Computed values

MACE-MPA-0 (machine-learned potential) run on MnFe2Ni3 (space group #123), +0.5% biaxial strain in the (001) plane finished: volume = 12 Å³ per atom
PBE+D3(BJ) run on ScVCl8 (space group P2) finished: volume = 25 Å³ per atom
DFT-PBE run on Fe3Co2Ni (space group #65), -2% biaxial strain in the (001) plane finished: volume = 11 Å³ per atom
SevenNet-0+D3(BJ) (machine-learned potential) run on moschelite (HgI) (space group #139), at 2 GPa finished: volume = 32 Å³ per atom [measured: HgI (I4/mmm) at ambient pressure: volume 35.39 Å³/atom (diffraction)]
DFT-PBE run on La3GdPt4Bi4 (space group P-43m), +1.5% uniaxial strain along [001] finished: volume = 28 Å³ per atom
DFT-PBEsol run on LiMg7 (space group P-6m2), +1% biaxial strain in the (0001) plane finished: volume = 22 Å³ per atom
GFN1-xTB (tight binding) run on fcc Ir finished: volume = 15 Å³ per atom [measured: volume 14.15 Å³/atom (diffraction)]
Stillinger-Weber (force field) run on Zn2SSe (space group #186), +2% biaxial strain in the (0001) plane finished: volume = 22 Å³ per atom
PBE+U run on NaMn2InS4 (space group #121) finished: volume = 25 Å³ per atom
rigid-ion Morse (force field) run on nichromite (NiCr2O4), +4.5% biaxial strain in the (001) plane finished: volume = 11 Å³ per atom [measured: unstrained NiCr2O4 (Fd-3m): volume 10.24 Å³/atom (302 K, diffraction)]
DFT-PBEsol run on BaCa3O4 (space group #12), -2.25% biaxial strain in the (010) plane finished: volume = 15 Å³ per atom
SevenNet-l3i5 (machine-learned potential) run on HfTaC (space group #156) finished: volume = 15 Å³ per atom
PBE+D3(BJ) run on Sn2S3Se (space group #156) finished: volume = 23 Å³ per atom
DFT-PBE run on SrO2 (space group #139) finished: volume = 14 Å³ per atom [measured: volume 13.76 Å³/atom (diffraction)]
WC run on LiSbS2 (space group C2/c) finished: volume = 20 Å³ per atom
PET-OMat-S (machine-learned potential) run on NbTaAl10 (space group #149) finished: volume = 16 Å³ per atom
DFT-PBEsol run on CoCu (space group #187), +1% uniaxial strain along [11-20] finished: volume = 11 Å³ per atom
Stillinger-Weber (force field) run on wurtzite ZnS (space group #186), -2.4% biaxial strain in the (0001) plane finished: volume = 19 Å³ per atom [measured: unstrained ZnS (P63mc): volume 19.81 Å³/atom (diffraction)]
DFT-PBE run on Zn3InScO6 (space group R3m) finished: volume = 13 Å³ per atom
SevenNet-l3i5 (machine-learned potential) run on V3Al (space group #223) finished: volume = 14 Å³ per atom
PBE+D3(BJ) run on Ge2S3Te (space group #156) finished: volume = 21 Å³ per atom
DFT-PBE run on BeSO4 (space group #216) finished: volume = 15 Å³ per atom [measured: BeSO4 (I-4): volume 11.59 Å³/atom (diffraction)]
DFT-PBE run on FeGaSn (space group Cmce) finished: volume = 18 Å³ per atom
DFT (r2SCAN) run on cristobalite SiO2 (space group #92) finished: volume = 14 Å³ per atom [measured: volume 14.11 Å³/atom (10 K, diffraction)]